Ag3VO4 (C2/c) | r²SCAN+rVV10 | ΔH_f -1.27 eV/atom
hcp Sc (P6₃/mmc) | revTPSS | local spin moment on Sc 0.00 μB
K₃SmGa₃B₁₂S₁₂I (P6₃22), geometry: r2SCAN | G0W0 from r²SCAN (remark: 4f levels left out) | calculated bandgap energy 4.27 eV; vs measured: optical gap = 2.35 eV (diffuse reflectance)
MnPS₃ (C2/m) | DFT (PBE) | ΔH_f -0.41 eV/atom
HoPt₃ (Pm-3m) | RPBE | ΔH_f -1.01 eV/atom
Rh2FeSn (I4/mmm) | revPBE | lattice parameter along the a axis 4.176 Å | unit cell dimension c 7.110 Å; vs measured: a = 4.15, c = 6.912 Å (tetragonally distorted Heusler, 293 K)
sylvanite AgAuTe₄ | AM05 (remark: without LO-TO splitting) | highest phonon wavenumber at q = 0 (without LO–TO splitting) 170 1/cm; vs measured: highest zone-centre phonon = 158 cm⁻¹ (300 K, polarized Raman)
spinel Ag₂MoO₄ | BEEF-vdW | lattice parameter along the a axis 9.535 Å; vs measured: a = 9.28 Å (H1_1 (spinel type), diffraction)
full-Heusler Ni₂HfSn (Fm-3m) | OFR2 | ΔH_f -0.48 eV/atom
ErAu₂ (I4/mmm) | DFT (PBEsol) | unit cell dimension c 8.867 Å; vs measured: a = 3.662, c = 8.92 Å (diffraction)
alpha-Mn₂SiO₄ | vdW-DF2 | ΔH_f -2.21 eV/atom; vs measured: formation enthalpy = -1725 kJ/mol (tephroite, 298 K)
alpha-BeSO₄ | HSE06+D3 | lattice parameter along the a axis 4.443 Å | unit cell dimension c 6.900 Å; vs measured: a = 4.49, c = 6.9 Å (diffraction)
Ba3V4O13 (C2/c) | DFT (r2SCAN) | cohesive energy (E_c) 6.04 eV/atom
InSb2S4Cl (C2/m), on the r2SCAN+rVV10 structure | PBEsol-1/2 | calculated bandgap energy 2.34 eV; vs measured: band gap = 1.8 eV (UV-vis diffuse reflectance)
Rh₂VSn (I4/mmm) | vdW-DF-cx | V/N 14.9 Å^3/atom; vs measured: volume = 15.04 Å³/atom (diffraction)
titanite-type CaSi₂O₅ | HSEsol | V/N 9.8 Å^3/atom; vs measured: volume = 10.00 Å³/atom (diffraction)
LiH (Fm-3m) | r²SCANh | lattice parameter along the a axis 4.002 Å; vs measured: a = 4.093 Å (rock-salt)
K2Mg(CO3)2 (R-3m) | vdW-DF3-opt2 | V/N 11.9 Å^3/atom
Zn₂Mo₃O₈ (P6₃mc), at the r2SCAN+U geometry | B3LYP | calculated bandgap energy 3.28 eV; vs measured: band gap = 1.75 eV (polar hexagonal A2Mo3O8 (kamiokite type), single crystal, optical transmittance)
Na2O (Fm-3m), on the r2SCAN structure | RPA | cohesive energy (E_c) 2.92 eV/atom; vs measured: cohesive energy = 210.8 kcal/mol (atomization energy per formula unit)
HfB2O5 (P21/c) | vdW-DF-cx | V/N 8.5 Å^3/atom
CsErZnTe₃ (Cmcm) | DFT (r2SCAN) | unit-cell parameter b 17.104 Å | unit cell dimension c 11.630 Å; vs measured: a = 4.36, b = 16.706, c = 11.534 Å (153 K, diffraction, on the paper's own axes)
half-Heusler MnIrSn | DFT (PBE) (remark: in its own antiferromagnetic order) | net spin moment 0.00 Bohr magnetons per atom
wolframite-type MgMoO₄ | RPBE | calculated bandgap energy 2.52 eV; vs measured: MgMoO4 (C2/m): optical gap = 4.97 eV (the energy at which the edge's Urbach tails converge, from 100 to 500 K, by optical absorption, on a single crystal)
villiaumite (NaF) | OFR2 | bulk modulus B_0 54 GPa; vs measured: bulk modulus = 48.5 GPa
nickelphosphide (Ni₃P) | DFT (PBE) | ΔH_f -0.45 eV/atom; vs measured: formation enthalpy = -50.2 kcal/mol (298 K)
TaMn2 (P63/mmc) | vdW-DF2 (remark: in its own antiferromagnetic order) | net spin moment 0.00 Bohr magnetons per atom
chalcopyrite LiInTe₂, structure from r2SCAN with the rVV10 vdW correction | DD-r²SCANH with spin-orbit coupling | calculated bandgap energy 2.45 eV; vs measured: band gap = 1.46 eV (chalcopyrite)
RbTiO(PO4) (Pna21) | DFT-LDA | calculated bandgap energy 3.25 eV; vs measured: optical gap = 3.44 eV (along a, polarized transmission)
Eu2W3O12 (C2/c) | revPBE | V/N 15.3 Å^3/atom; vs measured: volume = 13.89 Å³/atom (diffraction)
Ba2B10O17 (P-1) | revTPSS (remark: it relaxed far from the starting structure) | V/N 11.0 Å^3/atom; vs measured: volume = 10.64 Å³/atom (296 K, diffraction)
hematite (Fe₂O₃) | HSE06+D3 | calculated smallest direct band-gap energy E_g,dir 3.44 eV; vs measured: smallest direct gap = 2.58 eV (corundum, photoelectrochemical spectral response)